First-principles data

GFN1-xTB (tight binding) run on MgAg2I4 (magnesium silver iodide) (I-42m, No. 121) finished: B0 = 12 GPa
DFT-PBEsol run on Ca-La-Al compound Ca3LaAl8 (R3m, No. 160) finished: formation energy from the elements = -0.38 eV per atom
DFT (LDA) run on NiAl2, (100) film, about 13 Å thick ({111} on the underlying cubic axes), with Ga for the outermost Al finished: theoretical band gap = 0.00 eV
DFT-PBEsol run on WTlOBr4 (C2/m, No. 12), V_{O}⁰, 28-atom supercell finished: DOS near EF (about ±0.4 eV) = 0.592 states/eV per atom
optB88-vdW run on W-Pt-Ni compound WPt2Ni2 (C2/m, No. 12) finished: DOS near EF (about ±0.2 eV) = 0.785 states/eV per atom
DFT-HSE06 run on MgHgS2 (magnesium mercury sulfide) (R-3m, No. 166), (11-20) facet, slab thickness = 7.9 Å finished: E_vac − E_VBM = 6.72 eV
HISS run on V-Cr-Mn compound V4CrMn3 (P4/mmm, No. 123), Nb_{Cr}, 1 out of 4 (remark: doubtful: the average over energy may be far from the value at the Fermi level itself, and can even change the other way) finished: DOS near EF (about ±0.4 eV) = 0.325 states/eV per atom
HISS run on HfNb2Sb (hafnium niobium antimonide) (Cmcm, No. 63), (001) facet, slab thickness = 3.6 Å (remark: doubtful: it includes the strain energy of another functional's geometry) finished: surface energy σ = 2.10 J/m2
SevenNet-0 (machine-learned potential) run on Sc3NiGa3Ge2 (P-62m), (10-10) surface, 17.2 Å film finished: surface energy σ = 0.98 J/m2
DFT (LDA) run on NbPd (P4/mmm), (110) surface, 5.9 Å film (remark: doubtful: it includes the strain energy of another functional's geometry) finished: surface energy σ = 2.79 J/m2
DFT-PBEsol run on Zr8CN2 (C2/m), (010) surface, 11.5 Å film finished: surface energy σ = 2.01 J/m2
r2SCAN+SOC run on Mg-Y-Ag compound Mg2YAg (Cmcm, No. 63), Ag_{Mg}⁰, 32-atom supercell finished: DOS near EF (about ±0.4 eV) = 0.585 states/eV per atom
PET-MAD-S 1.6 (machine-learned potential) run on Rh (R-3m) finished: volume = 13.8 Å3/atom; vs experiment: Rh (Fm-3m): volume 13.75 Å³/atom (diffraction)
revTPSS run on ZnCdSe2 (zinc cadmium selenide) (Pmn21, No. 31) finished: strong-absorption edge at α = 10 × 10⁴ cm⁻¹ = 2.729 eV, optical constant n at 193 nm = 2.124, Im(ñ) at 193 nm = 1.865
DFT-PBEsol run on Ca2MgPd4Sb3 (P-4m2), neutral Ca-on-Sb antisite (5-fold site), 30-atom cell finished: DOS near EF (about ±0.4 eV) = 0.412 states/eV per atom
DFT-PBEsol run on Sc-Pd-Ni compound Sc3PdNi2 (P4/mmm, No. 123), (110) facet, slab thickness = 6.7 Å finished: work function = 3.66 eV